Calculated properties

Task: estimate the LDA result for NaO4I in I4_1/a (+2.4% uniaxial strain along [110], other dimensions held) (remark: without LO-TO splitting).
Answer: top optical phonon 823 cm⁻¹
As measured, unstrained NaO4I (I41/a) has a highest zone-centre phonon of 847.3 cm⁻¹ (powder, 293 K, Raman).

Task: estimate the PBEsol result for rock-salt AlAs in Fm-3m.
Answer: density of states within about 0.4 eV of the Fermi level 0.374 states/eV per atom and energy relative to the zinc blende structure 201.4 meV/atom

Q: What does MS2 give for Mn2AsCl in P4mm?
A: The net moment is 0.0 μB per atom.

Task: estimate the PBEsol result for Sr2HfTiO6 in P4/mmm (+2% biaxial strain in the (001) plane).
Answer: volume 13 Å³ per atom

Q: What does PBE0@PBE give for GaN in P6_3/mmc?
A: The calculated band gap is 3.4 eV.
In experiments on GaN (wurtzite, P63mc), the band gap is 3.4 eV (at Γ).

Task: estimate the PET-OMat-S (machine-learned potential) result for Sn3Se2Te in P-3m1.
Answer: shear modulus (Hill average) 23.03 GPa, Young's modulus (Hill average) 58.88 GPa, elastic constant C11 73.83 GPa, elastic constant C12 24.94 GPa, elastic constant C13 34.92 GPa and elastic constant C33 60.76 GPa

Q: What does PBE give for LaY2LuO6 in P3m1?
A: The volume is 14 Å³ per atom.

Q: What does PBEsol give for Mo?
A: The density of states at the Fermi level is 0.582 states/eV per atom, the mean Fermi velocity is 8.237 10⁵ m/s, the shear modulus (Hill average) is 126.5 GPa, the Young's modulus (Hill average) is 330.2 GPa, the elastic constant C11 is 497.2 GPa and the elastic constant C12 is 173.8 GPa.
As measured, it has a shear modulus of 125.6 GPa, a Young's modulus of 324 GPa (bcc), a C11 of 463.7 GPa (single crystal, 273 K) and a C12 of 176 GPa (single crystal, 293 K, ultrasonic).

Task: estimate the PBE result for Al2PAs in P3m1.
Answer: hole mass (harmonic mean over directions) 0.325 m_e

Task: estimate the WC result for Fe2GaO4 in Imma.
Answer: net moment 0.1 μB per atom
In experiments on Fe2GaO4 (spinel, Fd-3m), the saturation moment per atom is 0.667 μB (slowly cooled).

Q: What does PET-MAD-S 1.6 (machine-learned potential) give for ZnGeN2 in R3m (+1.6% biaxial strain in the (0001) plane) (remark: without LO-TO splitting)?
A: The top optical phonon is 789 cm⁻¹.
In the lab, unstrained ZnGeN2 (Pna21) shows a highest zone-centre phonon of 785.9 cm⁻¹ (single crystal, polarized micro-Raman).

Task: estimate the PW91 result for TiSi2O6 in C222 (+3% biaxial strain in the (001) plane).
Answer: energy relative to the unstrained cell 9.658 meV/atom and mean in-plane stress, positive in tension 3.324 GPa